As measured, CrSBr (Pmmn) has an optical gap of 1.32 eV (film, 7 layers, 4 K, micro-photoluminescence). Within HSE03, an isolated sheet of CrSBr (space group Pmmn) (1L nanosheet) is found to have a calculated energy gap of 1.71 eV.
The (1 0 0) facet of AlB2N3 (space group I-4m2) (8.1 Å thick film) was studied in PBEsol, where its average nearest-neighbor distance ⟨dNN⟩ equals 1.588 Å, its film thickness (nucleus to nucleus) equals 6.967 Å and its smallest interatomic separation equals 1.493 Å.
Within PET-OMat-S (machine-learned potential), PtPdNi2Si2Ge2 (space group Pm) is found to have a formation energy of -0.42 eV/atom.
Within PBE, the (0 0 1) facet of Ti2NbN3 (space group I4/mmm) (19.4 Å thick film) is found to have a work function φ of 3.23 eV.
The neutral copper interstitial in SnPtSSe3 (space group P3m1) (24-atom cell, chemical potentials of the pure elements) was studied in vdW-DF-cx (remark: doubtful: it includes the strain energy of another functional's geometry), where its formation energy equals 0.84 eV.
Cl substituting for Se in ZrTiS3Se (space group P3m1) (1 in 4) was studied in HSE06, where its calculated occupied-unoccupied gap equals 0.000 eV.
A neutral N interstitial in β-tin Si (space group I41/amd) (32-atom cell) was studied in PBEsol, where its largest displacement of a host atom equals 0.421 Å.
A neutral zinc-on-mercury antisite defect (site 4 of 4) in HgZnSSe (space group P3m1) (48-atom cell, chemical potentials of the pure elements) was studied in PBE, where its formation energy equals -1.31 eV.
Within PET-MAD-S 1.6 (machine-learned potential), Zn3CdSe2STe (space group Pmm2) is found to have a K0 of 56 GPa.
A phosphorus dopant on a sulfur site (next to 3 Ta) in TaWS2Se2 (space group P3m1) (1 out of 8) was studied in PBE+D3(BJ), where its substitution energy E_sub equals 2.01 eV.
Neutral interstitial hafnium in tetragonal HfH2 (24-atom supercell) was studied in r2SCAN, where its largest displacement of a host atom equals 1.062 Å.
Within PET-OMat-S (machine-learned potential), LiMg2Sn (space group Cm) is found to have a G_Hill of 16.25 GPa, a Young's modulus (Voigt–Reuss–Hill average) of 41.62 GPa, a VRH Poisson's ratio of 0.281, a polycrystalline longitudinal sound velocity of 4.041 km s⁻¹, an isotropic aggregate VS of 2.232 km s⁻¹ and a Debye temperature derived from elastic moduli of 263.5 K.
Scandium at a substitutional site (11-fold site) in omega-phase Ti (doped with 5.56% scandium) was studied in r2SCAN, where its lattice parameter a equals 4.590 Å, its lattice parameter c equals 2.847 Å, its mean dopant-site bond length (CN = 11) equals 2.916 Å and its relative variation of the volume per atom equals 1.656 %.
Within PBE+D3(BJ), P substituting for S in 2H-MoSSe (space group P63mc) (under +1.5% of biaxial strain in the (0001) plane, 1 in 8) is found to have a substitution energy E_sub of 1.57 eV.
The (11-20) facet of BaCuP (space group P63/mmc) (4.2 Å thick film) was studied in PBE, where its electron affinity (EA) equals 1.92 eV.
CsPbBr3 (space group I4/mcm) was studied in LDA, where its calculated Eg (direct) equals 1.841 eV.
A neutral titanium vacancy defect (6-fold site) in Ti3W3Al2C4 (space group P-3m1) (48-atom cell, chemical potentials of the pure elements) was studied in MACE-MPA-0 (machine-learned potential), where its formation energy equals 5.36 eV.
Within PBEsol, the (11-20) facet of Al2NP (space group R3m) (3.4 Å thick film) is found to have a specific surface energy of 0.53 J m⁻².
Within r2SCAN, the (11-20) facet of NaCuAs (space group P63/mmc) (6.1 Å thick film) is found to have a calculated energy gap of 0.00 eV.
A tin dopant on a germanium site in SiGe (space group Imm2) (1 out of 16) was studied in PET-OMAD-S (machine-learned potential), where its substitution energy E_sub equals 0.35 eV.
Within r2SCAN, a neutral Si vacancy in Cr3Si (space group Pm-3n) (32-atom cell) is found to have a mean radial shift ⟨Δr⟩ of the defect's first neighbours (negative if inward) of -0.060 Å and a largest displacement of a host atom of 0.060 Å.
An isolated sheet of W2MoS5Se (space group Cm) (1L nanosheet) was studied in PBE (remark: doubtful), where its E_vac − E_VBM equals 5.78 eV.
In substituting for Sn (site 1 of 2) in Sn2Si3C2Ge3 (space group P1) (1 in 6) was studied in r2SCAN, where its density of states within about 0.4 eV of the Fermi energy equals 0.087 states/eV per atom.
Within HSE06@PBE, BaSrZn2O2S2 (space group Amm2) is found to have a calculated energy gap of 3.56 eV.
Within PBEsol, Ge4Si3C (space group P3m1) is found to have a density of states within about 0.4 eV of the Fermi energy of 0.133 states/eV per atom.
Experiment gives MgZnO2 (alloy, P63mc) a band gap of 4.5 eV (film). The (100) surface of MgZnO2 (space group Pmn21) (8.2 Å film) was studied in HSE06@PBE, where its calculated Eg (direct) equals 3.959 eV.
A neutral Li interstitial in β-MgCl2 (space group P-3m1) (under +1% of biaxial strain in the (0001) plane, 27-atom cell, Mg-rich) was studied in PBEsol+D3(BJ) (remark: doubtful: it includes the strain energy of another functional's geometry), where its formation energy equals 1.20 eV.
A sheet of Mo3S4SeTe (space group Cm) (2 layers) was studied in HSEsol (remark: doubtful), where its electron affinity (EA) equals 3.73 eV.
A neutral silicon-on-tin antisite defect in Si3Ge2Sn (space group Imm2) (30-atom cell, chemical potentials of the pure elements) was studied in r2SCAN (remark: doubtful: it includes the strain energy of another functional's geometry), where its formation energy equals -0.14 eV.
Within HSEsol, a cadmium dopant on an indium site in InGaAlAs3 (space group Pmm2) (1 out of 4) (remark: doubtful) is found to have a total spin moment per cell of 0.000 Bohr magnetons and a highest spin moment of any atom of 0.000 Bohr magnetons.
WCrN2 (space group P3m1) was studied in WC (remark: doubtful), where its density of states within about 0.4 eV of the Fermi energy equals 0.583 states/eV per atom.
Within PBE, the (1 1 0) facet of MoGeSi (space group I4mm) (9.2 Å thick film) is found to have a work function φ of 4.20 eV.